Calculated properties

1. Ba₂CaB₂O₆ (C2/m, no. 12), under biaxial strain of -3% in the (001) plane, other dimensions fixed: HSEsol calculated band gap 5.77 eV
2. Li2HfWO6 (R3): GW (G0W0@PBEsol) calculated band gap 4.74 eV
3. Li₂CdSiO₄ (C2/m, no. 12): BLYP calculated band gap 2.49 eV
4. ordered NiSi₀.₇₅Ge₀.₂₅ (Pm, no. 6), -2.25% isotropic strain within the (010) plane: RPBE calculated band gap 0.00 eV
5. Si₃GeSn₂ (Imm2, no. 44), uniaxial strain ε = +0.8% along [001]: SCAN calculated band gap 0.00 eV
6. In5P2As3 (R3m): revPBE+D3(BJ) (remark: doubtful: so small a gap may close between the k-points) calculated band gap 0.06 eV; vs lab value: In5P2As3 (alloy, F-43m): band gap 0.79 eV (film, 77 K, photoluminescence)
7. Ta3W2C5 (R-3m), at 4 GPa: r²SCAN calculated band gap 0.00 eV
8. P₂S₃ (Pnma, no. 62), at the lattice parameters of P₂Se₃: PBE+D3(BJ) calculated band gap 0.54 eV
9. ordered NiGe₀.₅Si₀.₅ (Pm, no. 6): GGA-PBEsol calculated band gap 0.00 eV
10. ZnCl₂ (zinc chloride), two-dimensional crystal: HSE06@PBE calculated band gap 5.92 eV
11. Na₃Ag₂Cl₅ (sodium silver chloride) (C2/m, no. 12): HSE06@PBE calculated band gap 3.99 eV
12. NaTaSO₂ (P4/mmm, no. 123), -1% isotropic strain within the (110) plane: HSE06@PBE calculated band gap 2.56 eV
13. ordered MoS₀.₂₅Se₁.₇₅ (Pm, no. 6): HSE06@PBE calculated band gap 1.26 eV
14. PdPtGeSi (Pm), -3.6% uniaxial strain along [001]: GGA-PBE calculated band gap 0.00 eV
15. Ag₂Hg₂Cl₃Br (Pmm2, no. 25): GGA-PBE calculated band gap 0.00 eV
16. ε-FeSi (P213), -3% uniaxial strain along [001], other dimensions held: GW (G0W0@PBE) (remark: doubtful: the step to a band edge, which was taken from another method's bands, may not hold here) calculated band gap 0.16 eV; vs lab value: unstrained FeSi (cubic, P213): band gap 0.06 eV (approximate, below 100 K; gap closes at higher temperature)
17. Sn₂SiGe₃ (Imm2, no. 44), +0.5% isotropic strain within the (001) plane: rSCAN calculated band gap 0.00 eV
18. Nb-Mo-Ru compound Nb₂MoRu₉ (P4/mmm, no. 123), -3% isotropic strain within the (110) plane: r²SCAN calculated band gap 0.00 eV
19. SnCO₄ (C2, no. 5): LDA calculated band gap 2.77 eV
20. PtPdNi₂Ge₄ (platinum palladium nickel germanide) (Pm, no. 6), +2% isotropic strain within the (001) plane: TPSS calculated band gap 0.00 eV
21. SnC₇ (tin carbide) (P4̄3m, no. 215): GGA-PBE calculated band gap 1.42 eV
22. Na₆S₅O (P31m, no. 157): GGA-PBEsol calculated band gap 0.85 eV
23. Ba₂CeCu₃O₇ (barium cerium copper oxide) (Pmmm, no. 47): LAK calculated band gap 0.00 eV
24. Hf₃SnO₈ (hafnium tin oxide) (Pmm2, no. 25): r²SCAN calculated band gap 3.43 eV
25. HfS₂ (hafnium sulfide), two-dimensional crystal, at the lattice parameters of HfSe₂: HSE06 calculated band gap 2.53 eV
26. AlIn₂GaAs₄ (aluminum indium gallium arsenide) (P4̄2m, no. 111), uniaxial strain ε = -0.8% along [001]: HSE06@PBE calculated band gap 1.01 eV
27. La2FeAlO6 (R-3), +1.6% biaxial strain in the (0001) plane: GGA-PBE calculated band gap 0.48 eV
28. Zr2SeTe3 (P-3m1), P-3m1 order with 5% unlike pairs: PBE+D3(BJ) calculated band gap 0.00 eV
29. PdCo3Si4 (Pm): GGA-PBE calculated band gap 0.00 eV
30. MgCd₂ZnO₄ (magnesium cadmium zinc oxide) (P3m1, no. 156), +2.4% isotropic strain within the (101̄0) plane: GGA-PBE calculated band gap 0.17 eV
31. Be2SnSiN4 (Aem2): HSE06@PBE calculated band gap 4.03 eV
32. Na4CuPdF8 (P-1), +0.8% biaxial strain in the (100) plane: GGA-PBEsol calculated band gap 0.33 eV